Computed values

[r2SCAN] orthorhombic intermetallic LuHfMnNi2 (Pmmn), m/n superlattice, m = 2, n = 2: volume = 16.6 Å³/atom
[MS2] monoclinic PbSnSb2O4ICl (Cm), m/n superlattice, m = 2, n = 2: volume = 20.0 Å³/atom
[PBEsol] hexagonal titanium aluminum boride TiAlB4 (P6/mmm), m/n superlattice, m = 1, n = 1: volume = 8.5 Å³/atom
[r2SCAN] PdPt2NiSiGe (P3m1), 4 + 4 superlattice: volume = 14.7 Å³/atom
[r2SCAN] cubic nickel tin antimonide Ni6SnSb (Fm-3m), m/n superlattice, m = 1, n = 1: volume = 12.6 Å³/atom
[PBEsol] trigonal scandium indium telluride ScInTe2 (P-3m1), m/n superlattice, m = 3, n = 3: volume = 28.3 Å³/atom
[r2SCAN+D3(BJ)] PdTeSe (P-3m1), 2 + 2 superlattice: volume = 22.1 Å³/atom
[r2SCAN] cubic intermetallic AgAu (Pm-3m), m/n superlattice, m = 1, n = 1: volume = 17.6 Å³/atom
[PBEsol] tetragonal intermetallic Hf2Ru (P4/mmm): volume = 18.0 Å³/atom
[HSE06] tetragonal zinc gallium sulfide ZnGa2S4 (P-42m): volume = 20.9 Å³/atom
[r2SCAN] cubic intermetallic PtMg3 (Pm-3m): volume = 17.6 Å³/atom; vs experimental value: PtMg3 (P63/mmc): volume = 18.87 Å³/atom (diffraction)
[PET-MAD-S 1.6 (machine-learned potential)] rhombohedral niobium gallium carbide Nb2GaC (R3m): volume = 14.4 Å³/atom
[rev-vdW-DF2] SnPbO2 (Pbcm), 2 + 2 superlattice: volume = 19.0 Å³/atom
[PBEsol] hexagonal intermetallic NbWIr6 (P-6m2), m/n superlattice, m = 1, n = 1: volume = 14.4 Å³/atom
[SevenNet-l3i5 (machine-learned potential)] tetragonal Cd2NiCo2CuFe2 (P-4m2) (remark: doubtful: it relaxed to a cell whose proportions differ from the given one's by over 8%): volume = 13.6 Å³/atom
[PBEsol] orthorhombic Ni2Ti2SiGe (Pmc2_1), m/n superlattice, m = 4, n = 4: volume = 13.1 Å³/atom
[MACE-MPA-0 (machine-learned potential)] orthorhombic intermetallic Co4Ni (Immm): volume = 10.9 Å³/atom
[HISS] monoclinic intermetallic CuPtAl3 (P2/c), m/n superlattice, m = 2, n = 2: volume = 15.4 Å³/atom
[LDA] tetragonal intermetallic Ta2MoFe (P4/mmm): volume = 14.8 Å³/atom
[rev-vdW-DF2] orthorhombic SnTaS3Se (Pmc2_1): volume = 22.8 Å³/atom
[PBEsol] orthorhombic intermetallic Pt10CdIn (Cmmm), m/n superlattice, m = 2, n = 2: volume = 15.6 Å³/atom
[LDA] hexagonal chromium cobalt germanide CrCoGe (P6_3/mmc): volume = 11.4 Å³/atom; vs experimental value: volume = 12.43 Å³/atom (300 K, diffraction)
[PET-MAD-S 1.6 (machine-learned potential)] Pd3Ag2Sb (Cmmm): volume = 16.9 Å³/atom
[PBEsol] trigonal barium aluminum tin hydride BaAlSnH (P3m1): volume = 23.5 Å³/atom
[r2SCAN] Fe2RuRhPt2 (P4mm), 2 + 2 superlattice (remark: doubtful): volume = 13.9 Å³/atom
[WC] tetragonal intermetallic TaPdPtNi (P4/nmm), m/n superlattice, m = 1, n = 1: volume = 14.3 Å³/atom
[PET-OMat-S+D3(BJ) (machine-learned potential)] trigonal Rb3Cs3TeSe5 (P31m), m/n superlattice, m = 1, n = 1: volume = 42.5 Å³/atom
[r2SCAN] MgHfZrPd (P4mm): volume = 19.9 Å³/atom
[SevenNet-0 (machine-learned potential)] orthorhombic intermetallic Mo2NiPt (Pmm2), m/n superlattice, m = 1, n = 1: volume = 14.5 Å³/atom
[EAM (force field)] CoCuAuNi2 (P4mm), 1 + 1 superlattice: volume = 12.5 Å³/atom
[PET-OMAD-S (machine-learned potential)] orthorhombic Zn4CuCaBaGe3 (Pmm2), m/n superlattice, m = 1, n = 1: volume = 19.2 Å³/atom
[PET-MAD-S 1.6 (machine-learned potential)] orthorhombic intermetallic PdAuSn8 (C222), m/n superlattice, m = 1, n = 1: volume = 24.9 Å³/atom